Computed values

## Ti3Ru5RhAl3 (space group No. 99)
revPBE results
remark: doubtful: it includes the strain energy of another functional's geometry
formation energy per atom: -0.78 eV/atom

## trigonal Te, uniaxially strained by +2.4% along [1-100]
DFT-PBE results
E_strained − E_unstrained: 0.955 meV/atom
axial stress under uniaxial loading (tensile positive): 0.372 GPa

## trigonal Mg3Sb2
DFT-PBEsol results
atomic volume: 25.8 Å³ per atom
measured: volume 26.18 Å³/atom (diffraction)

## ordered Ta1.6Nb0.4C (space group No. 12), uniaxially strained by +4.5% along [100], zero transverse strain
DFT-r2SCAN results
density of states N(E) averaged over approximately EF ± 0.4 eV: 0.284 states/eV per atom

## NiAs-type CrSb, relaxed from Pnma
AM05 results
remark: doubtful: it includes the strain energy of another functional's geometry
formation energy per atom: 0.24 eV/atom
measured: formation enthalpy -6 kJ/mol (give or take 0.028, at 298 K, by direct synthesis calorimetry)

## ordered CsI0.5Br0.5 (space group No. 225)
DFT (LDA) results
atomic volume: 39.1 Å³ per atom

## AuNiSn2 (space group No. 156)
DFT-r2SCAN results
formation energy per atom: -0.19 eV/atom

## MnFePt3Ni3 (space group No. 115)
DFT-PBEsol results
ρ: 14.27 g/cm³
nearest-neighbor distance averaged over all atoms: 2.590 Å
unit-cell edge length a: 3.688 Å
lattice parameter c: 7.461 Å
average distance from the Pt site to its 12 nearest neighbors: 2.626 Å

## ScBN2 (space group No. 8), -1% (001) biaxial strain
DFT-PBE results
E_strained − E_unstrained: 1.898 meV/atom
mean in-plane stress (negative in compression): -2.920 GPa

## LiCuMn4S8 (space group No. 216), in the unit cell of LiCuTi4S8
DFT-PBE results
nearest-neighbor distance averaged over all atoms: 2.382 Å
average distance from the Mn site to its 6 nearest neighbors: 2.410 Å

## KCoF3 (space group No. 123)
DFT-r2SCAN results
remark: doubtful: the run may have ended in a false, metastable or unconverged electronic or spin state
unit-cell edge length a: 4.020 Å
lattice parameter c: 4.061 Å

## Hg5Se4Te (space group Imm2)
DFT-PBEsol results
formation energy per atom: -0.18 eV/atom

## Sn3Si4C5Ge2 (space group No. 8), at 3 GPa
DFT-PBE results
density of states N(E) averaged over approximately EF ± 0.4 eV: 0.184 states/eV per atom

## GeFe2O4 (space group Fd-3m)
PW91 results
total magnetic moment per atom: 1.14 μB per atom

## TiNbSi4 (space group No. 22), uniaxially strained by +1.6% along [100]
DFT-PBE results
density of states N(E) averaged over approximately EF ± 0.2 eV: 0.257 states/eV per atom
E_strained − E_unstrained: 3.814 meV/atom
axial stress under uniaxial loading (tensile positive): 5.093 GPa

## rutile GeO2
DFT-PBEsol results
ρ: 6.144 g/cm³
nearest-neighbor distance averaged over all atoms: 1.885 Å
unit-cell edge length a: 4.426 Å
lattice parameter c: 2.887 Å
closest interatomic contact involving germanium: 1.885 Å
measured: density 6.239 g/cm³ (α, tetragonal, 293 K), a = 4.396 Å (298 K, X-ray powder diffraction)

## Na2AlInSi4O12 (space group No. 5), -1.2% (001) biaxial strain
mBJ results
calculated Eg (direct): 6.575 eV

## BaB2ZrO6 (space group No. 148), -2% (0001) biaxial strain
PET-OMAD-S+D3(BJ) (machine-learned potential) results
E_strained − E_unstrained: 6.013 meV/atom
mean in-plane stress (negative in compression): -3.622 GPa

## GeTe2, 2D form
DFT-PBEsol results
work function: 4.22 eV

## half-Heusler TiNiSi
PET-OMat-S (machine-learned potential) results
remark: without LO-TO splitting
maximum zone-center phonon frequency (no LO-TO splitting): 334 cm^-1

## In6P5As (space group No. 21), -2.4% (001) biaxial strain, out-of-plane dimension fixed
GFN1-xTB (tight binding) results
lowest zone-center optical phonon frequency (negative if imaginary): 27.15 cm^-1

## TlLi2CuS2 (space group P-6m2)
DFT-PBEsol results
density of states N(E) averaged over approximately EF ± 0.2 eV: 0.148 states/eV per atom

## cubic PbHfO3
DFT-PBEsol results
CBM effective mass: 0.27 mₑ

## Cd4ZnS3Se2 (space group No. 160), +2.4% (0001) biaxial strain
DFT-r2SCAN results
CBM effective mass: 0.13 mₑ